We ran PBEsol on lanthanum sulfide (La2S3) in Fddd and found that its density is 4.035 g/cm³, its mean distance to the nearest neighbour is 2.836 Å, its lattice constant a is 8.495 Å, its lattice constant b is 11.68 Å, its lattice constant c is 24.83 Å and its mean distance from the La site to its 6 nearest neighbours is 2.874 Å. In the lab, La2S3 (hexagonal) shows a density of 4.911 g/cm³ (284 K).
When Ta5Nb3 in P4/mmm is calculated with r2SCAN, the resistivity from phonons at 300 K (in the basal plane) is 17.58 μΩ cm, the resistivity from phonons at 300 K (along c) is 19.97 μΩ cm, the electron-phonon coupling constant λ is 1.165 and the electrons' mean free path at 300 K is 2.706 nm.
When W2SiGe in P2/m (in the Ti2SiGe lattice) is calculated with HSE06, the calculated band gap is 0.00 eV.
When CuAgAl2O4 in P-6m2 (periodic 1/1 multilayer) is calculated with HSE06, the calculated band gap is 2.39 eV.
When CoNi2Cu in P4/mmm is calculated with SevenNet-0 (machine-learned potential), the energy of formation is 0.09 eV per atom.
We ran TASK on GaN in R3m (-0.8% biaxial strain in the (0001) plane) and found that its calculated band gap is 2.91 eV. Experiment gives unstrained GaN (hexagonal) a band gap of 3.4 eV (298 K, direct, approximate).
We ran r2SCAN on Sn3Pb3Si2 in P3m1 (biaxially strained by +0.5% in the (0001) plane) (remark: without LO-TO splitting) and found that its top optical phonon is 406 cm⁻¹.
When La2EuCaMg2 in I4/mmm is calculated with PBEsol, the energy of formation is -0.03 eV per atom.
We ran PBEsol on Zn4S3Se in P-4m2 (remark: doubtful: two programs disagree under PBEsol) and found that its mean electronic relative permittivity is 6.414, its long-wavelength refractive index (mean over directions) is 2.533 and its birefringence (extraordinary less ordinary index) is -0.006.
When zinc metatitanate (ZnTiO3) in R3c (in the ZnSnO3 lattice) is calculated with PBEsol+DMFT, the calculated band gap is 3.94 eV. When unstrained ZnTiO3 (R-3) is measured, the band gap is 3.1 eV.
When Rb2LiGaF6 in Fm-3m is calculated with r2SCAN, the volume is 13.6 Å³ per atom. Measurements on Rb2LiGaF6 (R-3m) find a volume of 14.17 Å³/atom (diffraction).
We ran LAK on NbPd2 in Immm (-2% biaxial strain in the (100) plane) and found that its calculated band gap is 0.00 eV.
We ran r2SCAN on Rb2ThAu2S4 in C2/m and found that its lowest optical phonon at the zone centre (negative if imaginary) is 17.14 cm⁻¹.
We ran vdW-DF-C09 on Ti4Mo in I4/m (remark: doubtful: it includes the strain energy of another functional's geometry) and found that its energy of formation is -0.05 eV per atom.
We ran PBEsol on Ag2AuGaF6 in C2/m and found that its energy of formation is -1.53 eV per atom.
When In3AsS2Se4 in Cm is calculated with r2SCAN+D3(BJ) (remark: without LO-TO splitting), the top optical phonon is 265 cm⁻¹.